Computed values

We ran PBE+D3(BJ) on ZnSiAsSb in R3m (+1% (0001) biaxial strain) and found that its electronic DOS in a window of about ±0.2 eV centered on the Fermi energy is 0.322 states/eV per atom and its average Fermi velocity is 4.308 10⁵ m/s. We ran PBE+D3(BJ) on MoTaS2Se2 in P-6m2 (-2.4% (0001) biaxial strain) and found that its strain perpendicular to the (0001) plane is 0.779 %. When Ti2CuScO6 in I-42m is calculated with mBJ, the calculated min. direct gap is 0.434 eV. We ran DFT-r2SCAN on VSi in Fm-3m and found that its mean atomic volume is 14.5 A^3/atom. When an ultrathin sheet of ordered PbS0.5Se0.5 (uniaxially strained in-plane by +1%, normal to a shortest lattice vector) is calculated with DFT-PBE (remark: without LO-TO splitting), the highest Γ-point phonon frequency is 237 cm-1. When AlB3N2Sb2 in P3m1 is calculated with SevenNet-0 (machine-learned potential) (remark: without LO-TO splitting), the highest Γ-point phonon frequency is 1130 cm-1. When ordered Hg0.5Zn0.5Te in P-4m2 (-4.5% uniaxial deformation along [001]) is calculated with DFT-PBE, the E(ε) − E(0) is 6.016 meV per atom and the uniaxial stress (tension positive) is -1.195 GPa. When Sn2Ag3Pd3 in Pmm2 is calculated with PET-OMat-S (machine-learned potential), the K0 is 107 GPa. When Al3Ga4As6P in I-4m2 is calculated with MACE-MPA-0 (machine-learned potential), the Hill-averaged shear modulus GH is 35.84 GPa, the Young's modulus E in the Hill approximation is 92.61 GPa, the single-crystal elastic constant C11 is 132.8 GPa, the single-crystal elastic constant C12 is 33.39 GPa, the single-crystal elastic constant C13 is 59.43 GPa and the single-crystal elastic constant C33 is 98.60 GPa. When Sn4S7Se in R3m (+1.2% uniaxial strain along [11-20]) is calculated with DFT-PBEsol, the cell length c is 17.86 Å, the mass per unit volume is 4.546 g/cm³, the average nearest-neighbor distance ⟨dNN⟩ is 2.580 Å, the minimum first-shell coordination distance d_min of Se is 2.687 Å, the distance from selenium to the furthest atom in its first coordination sphere is 2.698 Å and the average lateral strain is -0.265 %. When MnPtTe2 in P-3m1 is calculated with DFT (LDA), the net spin moment is 0.00 Bohr magnetons per atom. We ran DFT-PBE on W4Nb in R-3m and found that its mean atomic volume is 16.4 A^3/atom. We ran rigid-ion Morse (force field) on tetragonal TiBaO3 in P4mm (-3% (100) biaxial strain) (remark: doubtful) and found that its E(ε) − E(0) is 16.65 meV per atom and its mean in-plane stress (negative in compression) is -7.283 GPa. We ran DFT-PBEsol on InCr3N in Pm-3m and found that its polycrystalline Poisson's ratio ν (Hill average) is 0.280, its polycrystalline longitudinal elastic wave velocity vl is 7.096 km/s, its S-wave velocity of the polycrystalline material is 3.920 km/s and its Debye temperature from elastic wave velocities is 574.4 K. We ran optB88-vdW on ordered W0.5Mo0.5 in Ama2 ((010) plane strained biaxially by +1.6%, remaining dimensions unchanged) and found that its electronic DOS in a window of about ±0.2 eV centered on the Fermi energy is 0.439 states/eV per atom. We ran DFT-PBEsol on an ultrathin sheet of ReSeTe and found that its cell length a is 3.230 Å, its unit-cell parameter b is 6.104 Å, its average nearest-neighbor distance ⟨dNN⟩ is 2.562 Å and its thickness t measured between outermost atomic centres is 3.656 Å. We ran AM05 on AlMg3 in Pm-3m and found that its mean atomic volume is 20.8 A^3/atom. We ran GW (G₀W₀@PBE) on anatase TiO2 in I41/amd (+2% biaxial strain in the (001) plane) and found that its calculated VBM–CBM gap is 3.37 eV. Measurements on unstrained TiO2 (anatase, I41/amd) find a band gap of 3.2 eV. When PtCs2C2 in P-3m1 is calculated with AM05, the calculated VBM–CBM gap is 1.15 eV. When TaAlO4 in P1 is calculated with DFT (LDA) (remark: doubtful: it includes the strain energy of another functional's geometry), the energy relative to the ordered Cmc21 structure is -119.8 meV per atom. We ran DFT-PBE on InY2N3 in C2/m (remark: doubtful: it includes the strain energy of another functional's geometry) and found that its energy relative to the ordered Immm structure is -1.832 meV per atom. We ran GW (G₀W₀@PBE) on Ga4P3As in Pmm2 and found that its calculated min. direct gap is 1.931 eV. When ordered Al0.25In0.75P in P-43m (+1% uniaxial deformation along [110]) is calculated with optB88-vdW, the hole effective mass (harmonic mean over directions) is 0.224 m_0. We ran DFT-r2SCAN on AgCu2Bi in F-43m and found that its calculated VBM–CBM gap is 0.00 eV. We ran MACE-MPA-0 (machine-learned potential) on HfGeO4 in P-4m2 and found that its single-crystal elastic constant C11 is 271.7 GPa, its single-crystal elastic constant C12 is 268.9 GPa, its single-crystal elastic constant C13 is 64.09 GPa, its single-crystal elastic constant C33 is 162.9 GPa and its single-crystal elastic constant C44 is -299.5 GPa. When 2H-GaP (-0.75% (0001) biaxial strain) is calculated with DFT-r2SCAN (remark: without LO-TO splitting), the highest Γ-point phonon frequency is 378 cm-1. When unstrained GaP (F-43m) is measured, the highest zone-centre phonon is 364.2 cm⁻¹ (far-infrared ellipsometry). We ran PBE+U on Cr8Zn3FeO16 in Pmm2 and found that its maximum local spin moment is 3.720 Bohr magnetons. When Hg2Cd4SeS5 in P3m1 (+3% (11-20) biaxial strain) is calculated with Stillinger-Weber (force field), the E(ε) − E(0) is 16.84 meV per atom and the mean in-plane stress (negative in compression) is 3.449 GPa. We ran MS2 on AgInBi2 in Immm (+2% biaxial strain in the (001) plane) and found that its electronic DOS in a window of about ±0.2 eV centered on the Fermi energy is 0.516 states/eV per atom and its average Fermi velocity is 8.207 10⁵ m/s. When WMoCo6 in P-6m2 (at 15 GPa) is calculated with DFT-PBE, the mean atomic volume is 11.0 A^3/atom. When CrSe2 in P-3m1 is calculated with DFT-r2SCAN, the net spin moment is 0.77 Bohr magnetons per atom. We ran DFT-PBEsol on cubic SrSi2 (-3% (111) biaxial strain) and found that its minimum optical phonon frequency ω_min at the Γ point (imaginary modes negative) is 60.64 cm-1.